First-principles data

- K2AgIn3Se6 (space group C2/c): DFT (LDA) volume 28.3 Å³ per atom; vs lab value: volume = 29.69 Å³/atom (293 K, diffraction)
- potassium triniobate (space group Cmcm, orthorhombic): HSE06+D3 volume 14.7 Å³ per atom; vs lab value: volume = 14.91 Å³/atom (diffraction)